{"compound": "YFe2Si2", "space_group": "I4/mmm", "system": "Sb substitutional on Si, 1 out of 10", "method": "PBEsol", "lattice parameter a [Å]": 3.947, "c [Å]": 9.553, "mean dopant-site bond length (CN = 5) [Å]": 2.461, "volumetric strain based on volume per atom [%]": 2.751}
{"compound": "IrO2", "space_group": "P42/mnm", "method": "PBEsol", "lattice parameter a [Å]": 4.479, "c [Å]": 3.157, "volumetric mass density [g/cc]": 11.76, "average nearest-neighbor distance ⟨dNN⟩ [Å]": 1.956, "minimum atomic pair distance r_min [Å]": 1.956, "experiment": "a = 4.498, c = 3.154 Å (tetragonal), density = 11.7 g/cm³"}
{"compound": "cuprostibite (Cu2Sb)", "method": "PBE", "lattice parameter a [Å]": 4.035, "c [Å]": 6.150, "volumetric mass density [g/cc]": 8.255, "average nearest-neighbor distance ⟨dNN⟩ [Å]": 2.620, "minimum atomic pair distance r_min [Å]": 2.598, "experiment": "a = 3.99, c = 6.09 Å (Cu2Sb type), density = 8.339 g/cm³"}
{"compound": "ScGa2AlN4", "space_group": "P-42m", "method": "PBEsol", "lattice parameter a [Å]": 4.579, "c [Å]": 4.516, "volumetric mass density [g/cc]": 4.690, "average nearest-neighbor distance ⟨dNN⟩ [Å]": 1.942, "mean bond length at the Al site for 4-fold coordination [Å]": 1.909}
{"compound": "GdPd2P2", "space_group": "I4/mmm", "method": "PBE", "lattice parameter a [Å]": 4.124, "c [Å]": 9.929, "volumetric mass density [g/cc]": 8.497, "average nearest-neighbor distance ⟨dNN⟩ [Å]": 2.502, "minimum atomic pair distance r_min [Å]": 2.218, "experiment": "a = 4.08, c = 9.86 Å (ThCr2Si2-type tetragonal, 300 K, powder XRD)"}
{"compound": "HfPdSi", "space_group": "Pnma", "system": "Ta substitutional on Hf, dopant: Ta, 25%", "method": "PBE", "lattice parameter a [Å]": 6.544, "unit cell dimension b [Å]": 3.868, "c [Å]": 7.568, "mean dopant-site bond length (CN = 15) [Å]": 3.018, "volumetric strain based on volume per atom [%]": -1.819}
{"compound": "Sr3MgNb2O9", "space_group": "P-3m1", "method": "PBE", "lattice parameter a [Å]": 5.705, "c [Å]": 7.004, "volumetric mass density [g/cc]": 5.190, "average nearest-neighbor distance ⟨dNN⟩ [Å]": 2.145, "mean bond length at the Sr site for 12-fold coordination [Å]": 2.855, "experiment": "a = 5.681, c = 6.942 Å (powder X-ray diffraction), density = 5.378 g/cm³ (hexagonal perovskite, ceramic, X-ray density)"}
{"compound": "InAg3O2", "space_group": "R-3m", "system": "Ni substitutional on In, 1 out of 4", "method": "PBE", "lattice parameter a [Å]": 6.522, "c [Å]": 9.297, "mean dopant-site bond length (CN = 2) [Å]": 1.788, "volumetric strain based on volume per atom [%]": -5.162}